Crystal	Symmetry	Case	Functional	Remark	Result	observed
La₂ScAlO₆	R-3	(0001) in-plane biaxial strain of +2%, no out-of-plane cell relaxation	GGA-PBEsol	-	mean NN distance 2.054 Å; d_min(La–first shell) 2.424 Å; distance from lanthanum to the furthest atom in its first coordination sphere 2.424 Å	-
HfZrSe₂Te₂	-	ultrathin sheet	WC	-	E_vac − E_F 5.1 eV	-
InLi₃Se₂	Cmme	-	GGA-PBEsol	-	length of lattice vector a 7.372 Å; b-axis lattice constant 9.569 Å; unit cell dimension c 10.00 Å; volumetric mass density 2.763 g/cm^3; mean NN distance 2.490 Å; d_min(Li–first shell) 2.413 Å	-
InSb₂Ga₃N₆	P31m	-	PET-OMat-S (machine-learned potential)	without LO-TO splitting	highest-frequency Γ mode without LO–TO splitting 659 1/cm	-
Ti₂NbN₃	P-3m1	-	SevenNet-0 (machine-learned potential)	-	shear modulus (VRH average) 101.2 GPa; Young's modulus E in the Hill approximation 269.2 GPa; elastic stiffness constant C11 408.8 GPa; elastic stiffness constant C12 185.7 GPa; elastic stiffness constant C13 217.2 GPa; elastic stiffness constant C33 321.9 GPa	-
SnGe₃Se₂Te₂	Pm	-	DFT-LDA	-	theoretical min. direct gap 0.527 eV	-
HfZr₃O₈	Pmmm	pressurized to 6 GPa	WC	doubtful	harmonic average of the effective mass of holes over crystal directions 0.705 m_e	-
Sc₃In₂N₅	I4/mmm	-	revTPSS	-	theoretical min. direct gap 0.385 eV	-
ZrSi₂O₆	C222	-	r²SCAN	-	electron effective mass 0.60 m_e	-
gamma-TiCu	P4/nmm	(100)-plane biaxial strain: +1%	r²SCAN	doubtful: it includes the strain energy of another functional's geometry	total energy per atom referenced to zero strain -0.476 meV/atom	-
TaNbO₅	Pm	(001) in-plane biaxial strain of +3%, no out-of-plane cell relaxation	GGA-PBEsol	doubtful	harmonic average of the effective mass of holes over crystal directions 2.269 m_e; total energy per atom referenced to zero strain 39.48 meV/atom	-
gold(I) bromide	Fm-3m	-	MACE-MPA-0 (machine-learned potential)	-	elastic stiffness constant C11 46.95 GPa; elastic stiffness constant C12 54.40 GPa; elastic stiffness constant C44 7.07 GPa	-
AgMg₂GaS₄	Pmn2₁	-	r²SCAN	-	electron effective mass 0.24 m_e	-
MgZn₂O₃	C2/m	-	mBJ	-	theoretical min. direct gap 3.654 eV	MgZn2O3 (alloy, P63mc): band gap 3.99 eV (film, optical transmission)
IrCu3	R-3m	on the lattice of IrCo3	DFT-LDA	-	DOS within ~0.2 eV of E_F 0.548 states/eV per atom; average band velocity magnitude at E_F 4.957 10⁵ m/s	-
BaSrHgAs₂	P3m1	-	DFT-LDA	doubtful: it includes the strain energy of another functional's geometry	enthalpy of formation -1.0 eV/atom	-